Within DFT-PBE, MoTaCN (space group P4/mmm) is found to have a formation energy of -0.40 eV atom⁻¹. Within MACE-MPA-0 (machine-learned potential), NbCo2Ga (space group P4/mmm) is found to have an atomic volume of 13.2 Å3/atom. When NbCo2Ga (Fm-3m) is measured, the volume is 13.17 Å³/atom (diffraction). Within DFT-PBEsol, ZrC (space group Fm-3m) (lattice fixed to that of TaC) is found to have an electron-phonon coupling constant λ of 0.131 and an electronic mean free path ℓ at 300 K of 40.86 nm. β-SrCN2 was studied in DFT-PBEsol, where its cell parameter a equals 3.946 Å, its length of lattice vector c equals 15.07 Å, its mass per unit volume equals 3.130 g/cm³, its mean nearest-neighbour (NN) spacing equals 1.580 Å, its shortest bond length from Sr to its first coordination sphere equals 2.610 Å and its longest Sr bond length in the first coordination shell equals 2.610 Å. Experimentally, it has a = 3.973, c = 15.028 Å (293 K, diffraction). Within HSE06@PBE, rock-salt SrS (space group Fm-3m) is found to have a theoretical Eg of 3.48 eV. In experiments on SrS (Fm-3m), the band gap is 4.1 eV. Within DFT-PBEsol, Cs2NaInF6 (space group Fm-3m) is found to have a Voigt-Reuss-Hill Poisson ratio ν_VRH of 0.281, a vL (polycrystal) of 3.650 km s⁻¹, a transverse elastic wave velocity in the polycrystal of 2.016 km s⁻¹ and a θD from the mean sound velocity of 257.8 K. Within DFT-PBEsol, rock-salt LiBr (space group Fm-3m) (at 5 GPa) is found to have an atomic volume of 17.4 Å3/atom. When LiBr (Fm-3m) at ambient pressure is measured, the volume is 20.81 Å³/atom (diffraction). KO3Br (space group R3m) was studied in SevenNet-0 (machine-learned potential), where its formation energy equals -0.71 eV atom⁻¹. In the lab, it shows a formation enthalpy of -360.2 kJ/mol (298 K).